First-principles data

With LDA, we obtain for the tetragonal ScYAs(100) surface (space group P4/nmm, tetragonal) (d_slab = 4.1 Å) a WF of 3.43 eV.
With HSE06, we obtain for the monoclinic Ga2Mn2Sc2C(100) surface (space group C2/m, monoclinic) (d_slab = 8.7 Å) a computed VBM–CBM gap of 0.00 eV.
With r2SCAN, we obtain for cubic Zn4RhY (space group F-43m, cubic) a volume of 15.5 A^3/atom.
Calculations on orthorhombic Zn2BeSSe2 (space group Imm2, orthorhombic) with HSE06 yield a length of lattice vector a of 3.801 Å, a lattice constant b of 3.825 Å, a unit-cell parameter c of 16.45 Å, a density ρ of 4.580 g/cm^3, a mean nearest-neighbor separation of 2.311 Å and a shortest nearest-neighbor distance of 2.193 Å.
With PBEsol, we obtain for Nb substituting for Hf in HfIrCu4 (space group F-43m) (1 in 4) a near-Fermi-level density of states (DOS, window half-width ≈ 0.4 eV) of 0.548 states/eV per atom.
Calculations on the rhombohedral Hg4CdSe2Te3(11-20) surface (space group R3m, rhombohedral) (d_slab = 9.0 Å) with r2SCAN yield a mean nearest-neighbor separation of 2.695 Å, a slab thickness between the outermost nuclei of 7.706 Å and a shortest nearest-neighbor distance of 2.590 Å.
Calculations on tetragonal W2Ti2N3 (space group I4/mmm, tetragonal) with HSE06 yield a near-Fermi-level density of states (DOS, window half-width ≈ 0.4 eV) of 0.271 states/eV per atom.
With SevenNet-0 (machine-learned potential), we obtain for SrIr4Ga2Ge4 (space group I-42m) a formation energy per atom of -0.54 eV atom⁻¹.
With r2SCAN, we obtain for tetragonal AlNi3Te4 (space group I-42m, tetragonal) a volume of 24.4 A^3/atom.
With HSE06, we obtain for neutral Cu_Y in hexagonal CuY3Mg3Si2 (space group P-62m, hexagonal) (27-atom supercell, elemental reference states) (remark: doubtful: it includes the strain energy of another functional's geometry) a defect formation energy of 2.78 eV.
With HSEsol, we obtain for a (100) film of IrRuBaAs2 (≈8 Å thick, Ru → Co substitution at the outermost Ru sites) a computed VBM–CBM gap of 0.00 eV.
Calculations on Sr-åkermanite (MgSr2Si2O7) with vdW-DF-C09 yield a computed VBM–CBM gap of 4.56 eV. When MgSr2Si2O7 (P-421m) is measured, the optical gap is 7.0 eV (roughly, between 10 K and room temperature, from the excitation spectra of Eu²⁺).